ZrCrV<sub>4</sub>C<sub>2</sub> (space group Amm2), superlattice with 1/1 periodicity by AM05 => density of electronic states g(E) within roughly 0.4 eV on either side of the Fermi level 0.742 states/eV per atom
PdPtGe (space group P6<sub>3</sub>mc) by LDA => density of electronic states g(E) within roughly 0.4 eV on either side of the Fermi level 0.335 states/eV per atom
Ta<sub>4</sub>VW (space group Pmmm), superlattice with 2/2 periodicity by HSE06 => density of electronic states g(E) within roughly 0.4 eV on either side of the Fermi level 0.961 states/eV per atom
Ni<sub>2</sub>GaSiGe<sub>2</sub> (space group P1) by SG4 => density of electronic states g(E) within roughly 0.4 eV on either side of the Fermi level 0.267 states/eV per atom
LaNi<sub>2</sub>Pb (space group Pmma) by r2SCAN => density of electronic states g(E) within roughly 0.4 eV on either side of the Fermi level 0.721 states/eV per atom
PtAuNiGa (space group P4/nmm), superlattice with 1/1 periodicity by HSE03 => density of electronic states g(E) within roughly 0.4 eV on either side of the Fermi level 0.372 states/eV per atom
WMoRuRh (space group P4/mmm), superlattice with 4/4 periodicity by TM => density of electronic states g(E) within roughly 0.4 eV on either side of the Fermi level 0.800 states/eV per atom
L12 VCo<sub>3</sub> by HSE06 => density of electronic states g(E) within roughly 0.4 eV on either side of the Fermi level 0.358 states/eV per atom
HgP2 (space group P63/mmc) by PBEsol => density of electronic states g(E) within roughly 0.4 eV on either side of the Fermi level 0.112 states/eV per atom
Ti<sub>2</sub>Zn<sub>3</sub>Rh<sub>3</sub> (space group R-3m), superlattice with 1/1 periodicity by LDA => density of electronic states g(E) within roughly 0.4 eV on either side of the Fermi level 0.876 states/eV per atom
NbGeO4 (space group Cmmm), 1 + 1 superlattice by LDA => density of electronic states g(E) within roughly 0.4 eV on either side of the Fermi level 0.216 states/eV per atom
ZrV<sub>2</sub>Mn (space group P4/mmm) by r2SCAN => density of electronic states g(E) within roughly 0.4 eV on either side of the Fermi level 0.996 states/eV per atom
MnVRh<sub>2</sub> (space group P4/mmm), superlattice with 3/3 periodicity by PBEsol (remark: not the ground state; doubtful) => density of electronic states g(E) within roughly 0.4 eV on either side of the Fermi level 1.211 states/eV per atom, largest on-site spin moment 3.114 Bohr magnetons
Co<sub>2</sub>AlGaGe<sub>2</sub> (space group Pmc2<sub>1</sub>), superlattice with 1/1 periodicity by BEEF-vdW => density of electronic states g(E) within roughly 0.4 eV on either side of the Fermi level 0.609 states/eV per atom
inverse Heusler Fe<sub>2</sub>CoGe by LDA => density of electronic states g(E) within roughly 0.4 eV on either side of the Fermi level 0.799 states/eV per atom, spin polarisation in the vicinity of the Fermi level -13.27 %, largest on-site spin moment 2.582 Bohr magnetons
MoWFe2Pt4 (space group P4/mmm), 2 + 2 superlattice by PBEsol => density of electronic states g(E) within roughly 0.4 eV on either side of the Fermi level 0.742 states/eV per atom, spin polarisation in the vicinity of the Fermi level -27.72 %, largest on-site spin moment 2.904 Bohr magnetons, orbital moment m<sub>orb</sub> of the most strongly magnetic element 0.072 Bohr magnetons
PdAuIn<sub>3</sub> (space group P2/m), superlattice with 1/1 periodicity by r2SCAN => density of electronic states g(E) within roughly 0.4 eV on either side of the Fermi level 0.287 states/eV per atom
L12 ZrIr<sub>3</sub> by BEEF-vdW => density of electronic states g(E) within roughly 0.4 eV on either side of the Fermi level 0.753 states/eV per atom
Ir2Ni3 (space group I4/mmm) by r2SCAN => density of electronic states g(E) within roughly 0.4 eV on either side of the Fermi level 1.413 states/eV per atom
MnRhCoGa (space group F-43m) by SOGGA => density of electronic states g(E) within roughly 0.4 eV on either side of the Fermi level 0.612 states/eV per atom, spin polarisation in the vicinity of the Fermi level 66.26 %, largest on-site spin moment 3.017 Bohr magnetons
HfZrTi2Se2Te6 (space group Pm), 2 + 2 superlattice by HSE06+D3(BJ) => density of electronic states g(E) within roughly 0.4 eV on either side of the Fermi level 0.216 states/eV per atom
GdInAl2 (space group P4/mmm) by PBEsol+SOC => density of electronic states g(E) within roughly 0.4 eV on either side of the Fermi level 0.495 states/eV per atom, largest on-site spin moment 6.755 Bohr magnetons, largest magnitude of the atomic orbital moment μ<sub>L</sub> 0.040 Bohr magnetons
rutile CuF<sub>2</sub> (space group P4<sub>2</sub>/mnm) by PBEsol (remark: doubtful: it relaxed to a cell whose proportions differ from the given one's by over 8%) => density of electronic states g(E) within roughly 0.4 eV on either side of the Fermi level 0.500 states/eV per atom, spin polarisation in the vicinity of the Fermi level -79.87 %, largest on-site spin moment 0.728 Bohr magnetons; vs experimental value: CuF2 (P21/c): ordered moment 0.75 μB (for Cu, at 1.9 K, by neutron diffraction, on a powder)
Mg<sub>2</sub>Y<sub>3</sub>Zn (space group P-3m1) by WC => density of electronic states g(E) within roughly 0.4 eV on either side of the Fermi level 1.013 states/eV per atom
LaRuIrAsSi (space group P4mm), superlattice with 1/1 periodicity by HSE06 => density of electronic states g(E) within roughly 0.4 eV on either side of the Fermi level 0.320 states/eV per atom
ScNi (space group Pm-3m) by PBEsol => density of electronic states g(E) within roughly 0.4 eV on either side of the Fermi level 0.697 states/eV per atom
Ta<sub>2</sub>WFe (space group P4/mmm) by HSE06 => density of electronic states g(E) within roughly 0.4 eV on either side of the Fermi level 0.550 states/eV per atom, spin polarisation in the vicinity of the Fermi level 19.08 %, largest on-site spin moment 2.348 Bohr magnetons
Rh2PtAl4 (space group R-3m) by LDA => density of electronic states g(E) within roughly 0.4 eV on either side of the Fermi level 0.281 states/eV per atom
HfNbCr4 (space group F-43m) by r2SCAN => density of electronic states g(E) within roughly 0.4 eV on either side of the Fermi level 0.657 states/eV per atom
CoIr2Si2 (space group P-3m1) by OFR2 => density of electronic states g(E) within roughly 0.4 eV on either side of the Fermi level 0.285 states/eV per atom
Zr2PtCo3Ge4 (space group P-4m2) by MS0 => density of electronic states g(E) within roughly 0.4 eV on either side of the Fermi level 0.439 states/eV per atom
Ca<sub>2</sub>Al<sub>4</sub>SnGe (space group Cmmm) by r2SCAN+D3(BJ) => density of electronic states g(E) within roughly 0.4 eV on either side of the Fermi level 0.404 states/eV per atom